Simulation summary

BaCoOsO6 (P312, no. 149), at 600 K by r²SCAN+U → κph 2.7 W/(m·K), lattice thermal conductivity without isotope scattering 2.7 W/(m·K), κL at 100 nm grain size 2.3 W/(m·K), lattice heat diffusivity 1.0 mm²/s, CV/V 2.70 MJ/(m³ K), heat-capacity-weighted anharmonic linewidth-to-frequency ratio in percent 3.2
chalcopyrite magnesium silicon diphosphide (I-42d, no. 122), at 300 K by r²SCAN → κph 26 W/(m·K), lattice thermal conductivity without isotope scattering 27 W/(m·K), κL at 100 nm grain size 11 W/(m·K), lattice heat diffusivity 16 mm²/s, CV/V 1.65 MJ/(m³ K), heat-capacity-weighted anharmonic linewidth-to-frequency ratio in percent 0.58
Na2S5 (disodium pentasulfide) (Pnma, no. 62), at 300 K by r²SCAN → κph 0.86 W/(m·K), lattice thermal conductivity without isotope scattering 0.86 W/(m·K), κL at 100 nm grain size 0.77 W/(m·K), lattice heat diffusivity 0.53 mm²/s, CV/V 1.62 MJ/(m³ K), heat-capacity-weighted anharmonic linewidth-to-frequency ratio in percent 5.8
PdAu2O4 (P4/ncc, no. 130), at 600 K by r²SCAN (remark: metallic, and in good metals electrons carry most of the heat; the lattice part leaves out scattering by electrons, so may be too high) → κph ∥ a 5.7 W/(m·K), phonon thermal conductivity along b 5.7 W/(m·K), lattice thermal conductivity κl in the c direction 11 W/(m·K)
BaLu2O4 (Fd-3m, no. 227), at 300 K by r²SCAN → κph 7.6 W/(m·K), lattice thermal conductivity without isotope scattering 7.7 W/(m·K), κL at 100 nm grain size 4.2 W/(m·K), lattice heat diffusivity 3.7 mm²/s, CV/V 2.09 MJ/(m³ K), heat-capacity-weighted anharmonic linewidth-to-frequency ratio in percent 2.8
KNa2GaO3 (Pnma, no. 62), at 300 K by r²SCAN → κph 1.8 W/(m·K), lattice thermal conductivity without isotope scattering 1.8 W/(m·K), κL at 100 nm grain size 1.5 W/(m·K), lattice heat diffusivity 0.72 mm²/s, CV/V 2.43 MJ/(m³ K), heat-capacity-weighted anharmonic linewidth-to-frequency ratio in percent 6.7
orthorhombic BaSi2 (Pnma), at 600 K by r²SCAN → κph ∥ a 0.70 W/(m·K), phonon thermal conductivity along b 0.84 W/(m·K), lattice thermal conductivity κl in the c direction 0.78 W/(m·K)
LiCaGaN2 (P2_1/c, no. 14), at 600 K by r²SCAN → κph 3.9 W/(m·K), lattice thermal conductivity without isotope scattering 3.9 W/(m·K), κL at 100 nm grain size 3.0 W/(m·K), lattice heat diffusivity 1.2 mm²/s, CV/V 3.29 MJ/(m³ K), heat-capacity-weighted anharmonic linewidth-to-frequency ratio in percent 4.0
Ba3Sn2O7 (I4/mmm, no. 139), at 600 K by r²SCAN → κph 2.7 W/(m·K), lattice thermal conductivity without isotope scattering 2.7 W/(m·K), κL at 100 nm grain size 2.1 W/(m·K), lattice heat diffusivity 1.1 mm²/s, CV/V 2.55 MJ/(m³ K), heat-capacity-weighted anharmonic linewidth-to-frequency ratio in percent 5.5
wolframite-type ScTaO4 (P2/c), at 600 K by r²SCAN → κph ∥ a 4.8 W/(m·K), phonon thermal conductivity along b 3.4 W/(m·K), lattice thermal conductivity κl in the c direction 5.8 W/(m·K)
In2GaVO6 (R3, no. 146), at 600 K by r²SCAN+U → κph ∥ a 3.4 W/(m·K), phonon thermal conductivity along b 3.4 W/(m·K), lattice thermal conductivity κl in the c direction 3.7 W/(m·K)
Cu3Au-type NbIr3, at 600 K by r²SCAN (remark: metallic, and in good metals electrons carry most of the heat; by r2SCAN, their part is 94 W/(m K) at 300 K; the lattice part leaves out scattering by electrons, so may be too high) → κph 13 W/(m·K), lattice thermal conductivity without isotope scattering 13 W/(m·K), κL at 100 nm grain size 10 W/(m·K), lattice heat diffusivity 4.6 mm²/s, CV/V 2.76 MJ/(m³ K), heat-capacity-weighted anharmonic linewidth-to-frequency ratio in percent 0.62
LiCuVO4 (Imma), at 300 K by r²SCAN → κph ∥ a 6.7 W/(m·K), phonon thermal conductivity along b 4.8 W/(m·K), lattice thermal conductivity κl in the c direction 1.9 W/(m·K)
Te2SO7 (Pmn2_1, no. 31), at 300 K by r²SCAN+rVV10 → κph 1.7 W/(m·K), lattice thermal conductivity without isotope scattering 1.7 W/(m·K), κL at 100 nm grain size 1.4 W/(m·K), lattice heat diffusivity 0.85 mm²/s, CV/V 2.04 MJ/(m³ K), heat-capacity-weighted anharmonic linewidth-to-frequency ratio in percent 3.2
Na5AuO4 (C2/m, no. 12), at 600 K by r²SCAN → κph 3.4 W/(m·K), lattice thermal conductivity without isotope scattering 3.4 W/(m·K), κL at 100 nm grain size 2.8 W/(m·K), lattice heat diffusivity 1.2 mm²/s, CV/V 2.72 MJ/(m³ K), heat-capacity-weighted anharmonic linewidth-to-frequency ratio in percent 5.1
Li4SrP2 (R-3m, no. 166), at 300 K by r²SCAN → κph ∥ a 4.2 W/(m·K), phonon thermal conductivity along b 4.2 W/(m·K), lattice thermal conductivity κl in the c direction 2.8 W/(m·K)
MnSnS3 (Pnma, no. 62), at 300 K by r²SCAN+rVV10 (remark: metallic, and in good metals electrons carry most of the heat; the lattice part leaves out scattering by electrons, so may be too high) → κph 1.8 W/(m·K), lattice thermal conductivity without isotope scattering 1.9 W/(m·K), κL at 100 nm grain size 1.6 W/(m·K), lattice heat diffusivity 0.98 mm²/s, CV/V 1.89 MJ/(m³ K), heat-capacity-weighted anharmonic linewidth-to-frequency ratio in percent 3.0
monoclinic perovskite bismuth manganese trioxide (C2/c, no. 15), at 300 K by r²SCAN+U → κph 2.4 W/(m·K), lattice thermal conductivity without isotope scattering 2.4 W/(m·K), κL at 100 nm grain size 2.0 W/(m·K), lattice heat diffusivity 0.88 mm²/s, CV/V 2.73 MJ/(m³ K), heat-capacity-weighted anharmonic linewidth-to-frequency ratio in percent 3.7
ZnBeS2 (Pmn2_1, no. 31), at 300 K by r²SCAN → κph 20 W/(m·K), lattice thermal conductivity without isotope scattering 21 W/(m·K), κL at 100 nm grain size 7.6 W/(m·K), lattice heat diffusivity 9.9 mm²/s, CV/V 2.02 MJ/(m³ K), heat-capacity-weighted anharmonic linewidth-to-frequency ratio in percent 0.74
Ca2MnGaS5 (Cmc2_1, no. 36), at 300 K by r²SCAN → κph 2.4 W/(m·K), lattice thermal conductivity without isotope scattering 2.5 W/(m·K), κL at 100 nm grain size 2.0 W/(m·K), lattice heat diffusivity 1.3 mm²/s, CV/V 1.81 MJ/(m³ K), heat-capacity-weighted anharmonic linewidth-to-frequency ratio in percent 2.1
Nd4O4Se3 (Amm2, no. 38), at 600 K by r²SCAN → κph ∥ a 2.9 W/(m·K), phonon thermal conductivity along b 3.5 W/(m·K), lattice thermal conductivity κl in the c direction 1.4 W/(m·K)
orthorhombic silicon(IV) sulfide, at 600 K by r²SCAN+rVV10 → lattice thermal conductivity κl in the c direction 16 W/(m·K)
Cs2PdC2 (P-3m1, no. 164), at 300 K by r²SCAN → κph 4.6 W/(m·K), lattice thermal conductivity without isotope scattering 4.7 W/(m·K), κL at 100 nm grain size 4.0 W/(m·K), lattice heat diffusivity 3.9 mm²/s, CV/V 1.19 MJ/(m³ K), heat-capacity-weighted anharmonic linewidth-to-frequency ratio in percent 3.7
kappa-gallia, at 300 K by r²SCAN → κph 2.9 W/(m·K), lattice thermal conductivity without isotope scattering 2.9 W/(m·K), κL at 100 nm grain size 2.4 W/(m·K), lattice heat diffusivity 0.97 mm²/s, CV/V 3.01 MJ/(m³ K), heat-capacity-weighted anharmonic linewidth-to-frequency ratio in percent 3.2 [expt.: Ga2O3 (Pna21): thermal conductivity = 3.2 W/(m K) (film, 320 nm, 295 K, time-domain thermoreflectance)]
BaGa2GeS6 (P1), at 600 K by r²SCAN → κph ∥ a 0.54 W/(m·K), phonon thermal conductivity along b 0.56 W/(m·K), lattice thermal conductivity κl in the c direction 0.53 W/(m·K)
Cu2Ge3O8 (C2/m), at 600 K by r²SCAN → κph ∥ a 4.3 W/(m·K), phonon thermal conductivity along b 5.9 W/(m·K), lattice thermal conductivity κl in the c direction 5.4 W/(m·K)
Ba2ZnSbP (P2_1/m, no. 11), at 300 K by r²SCAN+rVV10 → κph ∥ a 1.1 W/(m·K), phonon thermal conductivity along b 3.1 W/(m·K), lattice thermal conductivity κl in the c direction 1.3 W/(m·K)
YTiO3F (C2/m, no. 12), at 600 K by r²SCAN → κph ∥ a 2.3 W/(m·K), phonon thermal conductivity along b 3.5 W/(m·K), lattice thermal conductivity κl in the c direction 1.8 W/(m·K)
LiBa2GaS4 (P2_1/m, no. 11), at 300 K by r²SCAN+rVV10 → κph 0.98 W/(m·K), lattice thermal conductivity without isotope scattering 0.99 W/(m·K), κL at 100 nm grain size 0.83 W/(m·K), lattice heat diffusivity 0.63 mm²/s, CV/V 1.54 MJ/(m³ K), heat-capacity-weighted anharmonic linewidth-to-frequency ratio in percent 5.1
MgZn7Se8 (F-43m, no. 216), at 300 K by r²SCAN → κph 13 W/(m·K), lattice thermal conductivity without isotope scattering 13 W/(m·K), κL at 100 nm grain size 6.1 W/(m·K), lattice heat diffusivity 7.6 mm²/s, CV/V 1.69 MJ/(m³ K), heat-capacity-weighted anharmonic linewidth-to-frequency ratio in percent 0.90
LaTaO4 (lanthanum orthotantalate) (P2/c, no. 13), at 600 K by r²SCAN → κph 3.2 W/(m·K), lattice thermal conductivity without isotope scattering 3.2 W/(m·K), κL at 100 nm grain size 2.6 W/(m·K), lattice heat diffusivity 1.2 mm²/s, CV/V 2.79 MJ/(m³ K), heat-capacity-weighted anharmonic linewidth-to-frequency ratio in percent 4.3
Cu2Al2Te3Se (C2, no. 5), at 600 K by r²SCAN+rVV10 → κph ∥ a 3.8 W/(m·K), phonon thermal conductivity along b 3.5 W/(m·K), lattice thermal conductivity κl in the c direction 3.7 W/(m·K)